Relaxed structures from a DFT study of interstitial F in Sb2Se3 (Pnma)

They can include metastable forms and reference structures, such as a clean host or a free molecule. Learned potentials proposed many of the starting structures, and made any amorphous part.

A periodic cell (FSb48Se72, charge +1), relaxed in r2SCAN+rVV10:
121
Lattice="0 11.9659 11.609 0 11.9659 -11.609 -12.0115 0 11.609" pbc="T T T"
Se -0.644 10.985 -7.291
Se -0.635 14.973 -7.304
Sb -1.733 12.97 -5.371
Sb -1.75 8.995 -5.338
Sb -6.295 10.797 -3.881
Se -2.542 7 -3.537
Se -2.538 11.002 -3.54
Se -2.493 14.984 -3.55
Se -8.468 10.913 -2.236
Sb -0.381 3.007 -1.982
Sb -0.372 6.986 -1.971
Sb -0.361 10.978 -1.985
Sb -0.344 14.974 -1.952
Sb -0.363 18.963 -1.983
Se -5.372 16.98 -1.462
Se -5.325 8.929 -1.403
Se -5.292 12.938 -1.434
Se -1.55 5.002 -0.589
Se -1.539 8.993 -0.607
Se -1.531 12.985 -0.605
Se -1.519 16.969 -0.594
Se -1.516 20.956 -0.602
Sb -7.786 8.961 -0.536
Sb -7.611 12.864 -0.297
Sb -4.265 15.042 0.376
Sb -4.262 18.935 0.396
Sb -4.241 7.096 0.497
Sb -4.197 11.071 0.463
Se -10.436 10.976 0.637
Se -6.665 11.027 1.447
Se -6.651 14.986 1.462
Se -6.602 7.028 1.639
Sb -11.61 12.977 1.995
Se -3.483 16.978 2.233
Se -3.446 20.95 2.24
Se -3.487 9.077 2.314
Se -3.473 13.024 2.261
Se -3.486 5.006 2.365
Sb -5.763 5.187 3.595
Se -9.468 8.979 3.594
Se -9.453 12.977 3.58
Se -9.464 16.97 3.555
Sb -5.617 13.04 3.846
Sb -5.646 16.994 3.789
Sb -5.61 20.916 3.769
Sb -5.62 9.084 3.94
Se -0.643 7 4.307
Se -0.646 10.991 4.324
Se -0.699 14.967 4.298
Se -0.662 18.967 4.321
Se -4.564 2.995 5.143
Se -4.49 7.074 5.186
Se -4.455 15.016 5.186
Se -4.455 18.938 5.18
Se -4.465 22.911 5.179
Se -4.418 11.087 5.251
Sb -10.291 6.995 5.361
Sb -10.285 10.99 5.391
Sb -10.268 14.977 5.361
Sb -10.278 18.953 5.362
F -7.53 6.462 5.855
Sb -1.737 5.01 6.242
Sb -1.736 8.984 6.266
Sb -1.744 12.967 6.29
Sb -1.763 16.963 6.259
Se -7.552 16.959 6.441
Se -7.553 20.851 6.425
Se -7.494 9.291 6.471
Se -7.528 13.065 6.482
Se -11.412 4.981 7.338
Se -11.387 9.005 7.34
Se -11.371 12.993 7.313
Se -11.375 16.972 7.297
Sb -5.857 2.567 7.417
Se -7.874 4.238 7.361
Sb -6.542 7.056 7.529
Sb -6.253 11.141 7.846
Sb -6.32 15.02 7.801
Sb -6.319 18.903 7.769
Se -2.533 6.993 8.064
Se -2.514 10.97 8.091
Se -2.563 14.968 8.081
Se -8.704 3.22 9.339
Se -8.604 7.07 9.318
Se -8.514 18.909 9.348
Se -8.481 11.081 9.386
Se -8.5 15.011 9.4
Sb -0.341 10.988 9.647
Se -5.349 9 10.078
Se -5.335 13.052 10.215
Se -5.329 16.997 10.212
Se -1.528 12.964 11.021
Sb -7.748 9.007 11.089
Sb -7.762 5.074 11.176
Sb -7.741 13.002 11.215
Sb -7.738 16.956 11.19
Sb -4.235 10.96 12.045
Sb -4.238 15.005 12.098
Se -10.434 2.998 12.228
Se -10.47 7.014 12.243
Se -10.471 10.989 12.24
Se -10.466 14.978 12.258
Se -10.453 18.96 12.259
Se -6.619 7.041 13.12
Se -6.62 10.978 13.124
Se -6.605 15.016 13.212
Sb -11.625 5 13.58
Sb -11.661 9.002 13.596
Sb -11.654 12.977 13.607
Sb -11.625 16.973 13.625
Sb -11.624 20.956 13.616
Se -3.457 12.978 13.901
Se -9.487 8.996 15.167
Se -9.482 12.973 15.175
Se -9.456 16.966 15.22
Sb -5.675 12.872 15.313
Sb -10.278 10.965 16.963
Sb -10.34 14.952 16.976
Se -7.538 12.748 18.089
Se -11.364 8.982 18.92
Se -11.375 12.976 18.952

A periodic cell (FSb24Se36, charge +1), relaxed in HSE06:
61
Lattice="0 0 -11.609 0 -11.9659 0 -12.0115 0 0" pbc="T T T"
Se -11.43 -9.938 -11.508
Sb -4.22 -4.925 -11.161
Sb -4.219 -8.914 -11.128
Sb -4.253 -0.962 -11.122
Se -10.391 -4.914 -10.934
F -9.937 -7.944 -10.802
Se -10.533 -1.177 -10.775
Se -6.556 -8.92 -10.081
Se -6.555 -4.929 -10.075
Se -6.59 -0.953 -10.066
Sb -11.331 -7.012 -9.712
Sb -11.737 -3.14 -9.596
Se -3.413 -6.933 -9.364
Sb -11.801 -11.352 -9.289
Se -3.44 -10.927 -9.337
Se -3.425 -2.925 -9.345
Se -9.557 -10.973 -8.051
Se -9.553 -3.069 -7.987
Se -9.386 -7.023 -7.946
Sb -5.556 -10.906 -7.763
Sb -5.545 -6.913 -7.79
Sb -5.544 -2.924 -7.761
Se -0.64 -9.013 -7.222
Se -0.585 -5.108 -7.244
Se -0.625 -1.133 -7.14
Se -4.451 -8.905 -6.399
Se -4.413 -4.921 -6.409
Se -4.437 -0.923 -6.379
Sb -10.189 -5.025 -6.285
Sb -10.266 -9.108 -6.228
Sb -10.279 -1.16 -6.104
Sb -1.746 -6.946 -5.459
Sb -1.721 -10.981 -5.343
Sb -1.752 -3.029 -5.228
Se -7.556 -10.962 -5.137
Se -7.514 -6.963 -5.117
Se -7.525 -2.981 -5.142
Se -11.364 -11.005 -4.283
Se -11.427 -6.975 -4.284
Se -11.33 -3.042 -4.321
Sb -6.413 -8.976 -3.778
Sb -6.382 -4.976 -3.772
Sb -6.412 -0.98 -3.783
Se -2.578 -8.993 -3.619
Se -2.448 -5.006 -3.512
Se -2.416 -1.018 -3.459
Sb -0.32 -8.705 -2.407
Se -8.517 -8.924 -2.164
Se -8.482 -4.941 -2.184
Se -8.524 -0.967 -2.164
Sb -0.32 -4.935 -1.934
Sb -0.244 -1.093 -1.936
Se -5.391 -10.931 -1.454
Se -5.263 -6.928 -1.493
Se -5.328 -2.942 -1.448
Se -1.366 -6.934 -0.669
Se -1.361 -11.043 -0.623
Se -1.5 -3.009 -0.573
Sb -7.737 -10.946 -0.415
Sb -7.604 -6.947 -0.417
Sb -7.671 -2.981 -0.38

A periodic cell (FSb24Se36, net moment 1 μB), relaxed in HSE06:
61
Lattice="0 0 -11.609 0 -11.9659 0 -12.0115 0 0" pbc="T T T"
Se -11.466 -9.917 -11.468
Sb -4.224 -8.906 -11.155
Sb -4.214 -4.902 -11.153
Sb -4.259 -0.935 -11.164
F -9.909 -7.875 -10.897
Se -10.389 -4.899 -10.936
Se -10.527 -1.183 -10.805
Se -6.571 -8.914 -10.088
Se -6.556 -4.917 -10.067
Se -6.622 -0.951 -10.06
Sb -11.334 -7.048 -9.743
Sb -11.751 -3.138 -9.614
Se -3.45 -10.921 -9.358
Se -3.414 -6.929 -9.37
Se -3.429 -2.908 -9.355
Sb -11.802 -11.34 -9.293
Se -9.543 -10.997 -8.061
Se -9.378 -7.068 -7.976
Se -9.554 -3.074 -7.989
Sb -5.559 -10.9 -7.774
Sb -5.539 -6.906 -7.79
Sb -5.553 -2.914 -7.777
Se -0.582 -5.125 -7.259
Se -0.636 -9.027 -7.232
Se -0.637 -1.141 -7.115
Se -4.444 -8.903 -6.405
Se -4.416 -4.911 -6.415
Se -4.438 -0.914 -6.389
Sb -10.261 -9.112 -6.255
Sb -10.198 -5.047 -6.296
Sb -10.277 -1.184 -6.11
Sb -1.724 -6.957 -5.46
Sb -1.714 -11.009 -5.319
Sb -1.747 -3.026 -5.216
Se -7.549 -10.959 -5.125
Se -7.506 -6.969 -5.113
Se -7.517 -2.972 -5.139
Se -11.363 -11.008 -4.268
Se -11.414 -6.987 -4.277
Se -11.319 -3.071 -4.323
Sb -6.407 -8.974 -3.762
Sb -6.384 -4.973 -3.763
Sb -6.405 -0.978 -3.767
Se -2.572 -8.983 -3.609
Se -2.438 -5.004 -3.496
Se -2.414 -1.03 -3.444
Sb -0.319 -8.708 -2.383
Se -8.515 -8.926 -2.152
Se -8.485 -4.933 -2.184
Se -8.523 -0.957 -2.15
Sb -0.303 -4.935 -1.934
Sb -0.238 -1.086 -1.878
Se -5.249 -6.924 -1.504
Se -5.317 -2.938 -1.459
Se -5.378 -10.924 -1.436
Se -1.361 -6.935 -0.66
Se -1.435 -11.088 -0.6
Se -1.508 -3.014 -0.547
Sb -7.751 -10.942 -0.369
Sb -7.602 -6.944 -0.423
Sb -7.676 -2.963 -0.367

A periodic cell (FSb24Se36, charge -1), relaxed in HSE06 with forces of up to 0.12 eV/Å left:
61
Lattice="0 0 -11.609 0 -11.9659 0 -12.0115 0 0" pbc="T T T"
Sb -4.297 -4.95 -11.167
Sb -4.294 -0.975 -11.18
Se -10.419 -9.022 -10.972
Sb -4.148 -8.937 -11.004
Se -10.477 -5.009 -10.981
Se -10.454 -1.043 -10.965
F -1.381 -8.897 -10.207
Se -6.573 -8.965 -10.074
Se -6.651 -4.975 -10.1
Se -6.631 -0.993 -10.092
Sb -0.093 -7.218 -10.033
Sb -11.803 -10.962 -9.866
Sb -11.656 -3.055 -9.757
Se -3.492 -2.975 -9.363
Se -3.507 -10.981 -9.317
Se -3.534 -6.911 -9.298
Se -9.57 -10.976 -8.1
Se -9.581 -6.982 -8.075
Se -9.546 -3.009 -8.057
Sb -5.589 -2.955 -7.756
Sb -5.65 -10.939 -7.749
Sb -5.684 -6.936 -7.714
Se -0.628 -8.962 -7.195
Se -0.67 -4.985 -7.215
Se -0.683 -0.964 -7.227
Sb -10.193 -8.952 -6.405
Se -4.491 -8.931 -6.425
Se -4.473 -4.949 -6.406
Se -4.465 -0.952 -6.417
Sb -10.259 -5.076 -6.338
Sb -10.285 -1.011 -6.348
Sb -1.71 -10.944 -5.374
Sb -1.681 -6.943 -5.385
Sb -1.719 -2.986 -5.361
Se -7.536 -11.003 -5.12
Se -7.518 -7 -5.106
Se -7.541 -3.014 -5.122
Se -11.37 -6.977 -4.274
Se -11.392 -2.968 -4.312
Se -11.418 -10.964 -4.215
Sb -6.392 -9.009 -3.768
Sb -6.377 -5.001 -3.764
Sb -6.394 -1.024 -3.773
Se -2.5 -0.983 -3.552
Se -2.51 -8.95 -3.534
Se -2.468 -4.966 -3.538
Se -8.499 -8.986 -2.187
Sb -0.305 -9.021 -2.195
Se -8.498 -5.002 -2.186
Se -8.516 -0.99 -2.191
Sb -0.341 -1.014 -2.082
Sb -0.294 -4.878 -2.045
Se -5.353 -10.966 -1.451
Se -5.365 -6.962 -1.457
Se -5.396 -2.985 -1.437
Se -1.436 -10.997 -0.677
Se -1.483 -6.889 -0.729
Se -1.514 -2.966 -0.631
Sb -7.69 -10.996 -0.386
Sb -7.69 -7.003 -0.371
Sb -7.783 -3.023 -0.408

A periodic cell (FSb24Se36, charge +1), relaxed in DD-RSH-CAM with forces of up to 0.15 eV/Å left:
61
Lattice="0 0 -11.609 0 -11.9659 0 -12.0115 0 0" pbc="T T T"
Se -11.414 -9.902 -11.486
Sb -4.217 -4.932 -11.159
Sb -4.221 -8.912 -11.126
Sb -4.25 -0.961 -11.124
Se -10.394 -4.91 -10.948
F -9.932 -7.924 -10.804
Se -10.542 -1.169 -10.798
Se -6.564 -8.924 -10.071
Se -6.559 -4.93 -10.066
Se -6.593 -0.958 -10.063
Sb -11.328 -7.028 -9.722
Sb -11.751 -3.135 -9.614
Se -3.415 -6.938 -9.353
Sb -11.807 -11.348 -9.274
Se -3.43 -10.923 -9.334
Se -3.425 -2.931 -9.346
Se -9.544 -10.996 -8.044
Se -9.558 -3.062 -8.001
Se -9.37 -7.033 -7.949
Sb -5.562 -10.907 -7.765
Sb -5.562 -6.914 -7.789
Sb -5.554 -2.926 -7.76
Se -0.591 -5.096 -7.256
Se -0.634 -9.022 -7.23
Se -0.625 -1.135 -7.135
Se -4.456 -8.904 -6.387
Se -4.42 -4.925 -6.393
Se -4.443 -0.922 -6.363
Sb -10.19 -5.024 -6.286
Sb -10.259 -9.091 -6.217
Sb -10.256 -1.162 -6.11
Sb -1.754 -6.945 -5.458
Sb -1.73 -10.992 -5.344
Se -7.519 -2.986 -5.151
Sb -1.754 -3.034 -5.227
Se -7.555 -10.963 -5.144
Se -7.514 -6.966 -5.127
Se -11.367 -11 -4.276
Se -11.417 -6.98 -4.297
Se -11.324 -3.054 -4.319
Sb -6.404 -8.975 -3.776
Sb -6.371 -4.983 -3.763
Sb -6.404 -0.982 -3.78
Se -2.587 -8.983 -3.629
Se -2.446 -5.012 -3.506
Se -2.418 -1.013 -3.447
Sb -0.322 -8.723 -2.399
Se -8.525 -8.924 -2.173
Se -8.493 -4.942 -2.191
Se -8.532 -0.967 -2.17
Sb -0.304 -4.94 -1.931
Sb -0.221 -1.087 -1.947
Se -5.391 -10.93 -1.458
Se -5.275 -6.932 -1.495
Se -5.329 -2.939 -1.449
Se -1.373 -6.934 -0.66
Se -1.327 -11.01 -0.623
Se -1.494 -3.006 -0.571
Sb -7.745 -10.946 -0.416
Sb -7.626 -6.951 -0.413
Sb -7.683 -2.981 -0.383

A periodic cell (FSb24Se36, net moment 1 μB), relaxed in DD-RSH-CAM with forces of up to 0.11 eV/Å left:
61
Lattice="0 0 -11.609 0 -11.9659 0 -12.0115 0 0" pbc="T T T"
Se -11.449 -9.893 -11.46
Sb -4.225 -8.907 -11.151
Sb -4.213 -4.91 -11.157
Sb -4.247 -0.939 -11.161
F -9.92 -7.878 -10.877
Se -10.396 -4.898 -10.949
Se -10.529 -1.171 -10.831
Se -6.58 -8.919 -10.075
Se -6.559 -4.923 -10.061
Se -6.615 -0.956 -10.061
Sb -11.335 -7.055 -9.746
Sb -11.764 -3.126 -9.631
Se -3.439 -10.919 -9.354
Se -3.418 -6.934 -9.366
Se -3.422 -2.912 -9.356
Sb -11.803 -11.338 -9.274
Se -9.528 -11.021 -8.052
Se -9.364 -7.068 -7.978
Se -9.555 -3.063 -8.006
Sb -5.566 -10.901 -7.776
Sb -5.556 -6.907 -7.792
Sb -5.563 -2.914 -7.78
Se -0.585 -5.109 -7.274
Se -0.631 -9.035 -7.239
Se -0.634 -1.142 -7.112
Se -4.454 -8.901 -6.392
Se -4.424 -4.913 -6.401
Se -4.444 -0.913 -6.374
Sb -10.197 -5.041 -6.295
Sb -10.253 -9.091 -6.239
Sb -10.252 -1.18 -6.118
Sb -1.736 -6.952 -5.454
Sb -1.722 -11.017 -5.32
Sb -1.747 -3.035 -5.215
Se -7.544 -10.963 -5.134
Se -7.509 -6.972 -5.124
Se -7.51 -2.977 -5.15
Se -11.365 -10.999 -4.259
Se -11.401 -6.991 -4.297
Se -11.314 -3.074 -4.316
Sb -6.4 -8.975 -3.76
Sb -6.375 -4.98 -3.757
Sb -6.392 -0.982 -3.765
Se -2.584 -8.972 -3.623
Se -2.437 -5.01 -3.487
Se -2.416 -1.025 -3.434
Sb -0.326 -8.723 -2.374
Se -8.525 -8.927 -2.159
Se -8.496 -4.935 -2.189
Se -8.525 -0.96 -2.159
Sb -0.282 -4.942 -1.926
Sb -0.211 -1.086 -1.899
Se -5.27 -6.928 -1.499
Se -5.323 -2.933 -1.459
Se -5.384 -10.924 -1.443
Se -1.393 -11.056 -0.612
Se -1.373 -6.936 -0.645
Se -1.498 -3.012 -0.548
Sb -7.764 -10.945 -0.376
Sb -7.632 -6.951 -0.41
Sb -7.691 -2.967 -0.369

A periodic cell (FSb24Se36, charge -1), relaxed in DD-RSH-CAM with forces of up to 0.11 eV/Å left:
61
Lattice="0 0 -11.609 0 -11.9659 0 -12.0115 0 0" pbc="T T T"
Sb -4.287 -4.946 -11.163
Sb -4.28 -0.975 -11.173
Se -10.432 -9.021 -10.967
Sb -4.159 -8.941 -11.011
Se -10.476 -5 -11.004
Se -10.446 -1.044 -10.979
F -1.355 -8.884 -10.187
Se -6.584 -8.962 -10.071
Se -6.651 -4.974 -10.092
Se -6.63 -0.993 -10.09
Sb -0.142 -7.246 -10.024
Sb -11.801 -10.988 -9.878
Sb -11.67 -3.064 -9.778
Se -3.481 -2.976 -9.357
Se -3.493 -10.985 -9.313
Se -3.531 -6.908 -9.299
Se -9.571 -10.975 -8.1
Se -9.572 -6.982 -8.079
Se -9.539 -3.012 -8.063
Sb -5.602 -2.951 -7.756
Sb -5.654 -10.936 -7.749
Sb -5.698 -6.935 -7.704
Se -0.625 -8.961 -7.186
Se -0.663 -4.973 -7.211
Se -0.674 -0.968 -7.231
Sb -10.185 -8.948 -6.387
Se -4.485 -8.928 -6.417
Se -4.472 -4.944 -6.4
Sb -10.268 -1.014 -6.352
Se -4.466 -0.951 -6.408
Sb -10.242 -5.076 -6.333
Sb -1.719 -10.954 -5.378
Sb -1.687 -6.937 -5.386
Sb -1.72 -2.984 -5.369
Se -7.53 -11.001 -5.132
Se -7.508 -7.001 -5.113
Se -7.536 -3.02 -5.128
Se -11.37 -6.976 -4.266
Se -11.39 -2.968 -4.299
Se -11.416 -10.961 -4.216
Sb -6.382 -9.011 -3.759
Sb -6.364 -5.003 -3.753
Sb -6.39 -1.024 -3.772
Se -2.515 -8.955 -3.55
Se -2.518 -0.982 -3.552
Se -2.467 -4.962 -3.542
Se -8.508 -8.981 -2.185
Sb -0.302 -9.023 -2.204
Se -8.509 -4.999 -2.189
Se -8.523 -0.992 -2.19
Sb -0.338 -1.011 -2.096
Sb -0.282 -4.88 -2.043
Se -5.355 -10.965 -1.452
Se -5.363 -6.97 -1.453
Se -5.393 -2.979 -1.439
Se -1.448 -10.998 -0.677
Se -1.509 -6.884 -0.746
Se -1.515 -2.961 -0.626
Sb -7.698 -10.996 -0.386
Sb -7.699 -6.993 -0.372
Sb -7.782 -3.028 -0.399
